Calculated properties

Q: What does PET-OMAD-S (machine-learned potential) give for ordered K$_{0.25}$Na$_{0.75}$MgSb (I4mm, tetragonal)?
A: The compression modulus is 26 GPa.

Task: estimate the PET-OMAD-S (machine-learned potential) result for AuTa (P4/mmm, tetragonal).
Answer: compression modulus 203 GPa

Q: What does PBE give for KRbTe (F$\bar{4}$3m, cubic)?
A: The compression modulus is 12 GPa.

Task: estimate the PBEsol result for ordered KI$_{0.75}$Br$_{0.25}$ (Pm$\bar{3}$m, cubic).
Answer: compression modulus 13 GPa

Q: What does PBEsol give for AlAsBN (R3m, rhombohedral) (-2% axial strain in the [0001] direction)?
A: The compression modulus is 162 GPa.

Task: estimate the PBEsol result for defect chalcopyrite mercury gallium telluride.
Answer: compression modulus 31 GPa

Q: What does PBEsol give for hexagonal sodium antimonide?
A: The compression modulus is 20 GPa.

Task: estimate the PBEsol result for gold (remark: doubtful).
Answer: compression modulus 175 GPa
In experiments on it, the bulk modulus is 180 GPa (fcc).

Q: What does PBEsol give for bismuth oxysulfide (P$\bar{3}$m1, trigonal)?
A: The compression modulus is 107 GPa.

Q: What does PBEsol give for copper indium sulfide (R$\bar{3}$m, rhombohedral)?
A: The compression modulus is 65 GPa.
Measurements on CuInS2 (I-42d) find a bulk modulus of 75 GPa.

Task: estimate the PBEsol result for In3NAs2 (I-4m2).
Answer: compression modulus 72 GPa

Q: What does PET-OMAD-S (machine-learned potential) give for ordered Sn$_{0.875}$Ge$_{0.125}$ (P$\bar{4}$3m, cubic)?
A: The compression modulus is 40 GPa.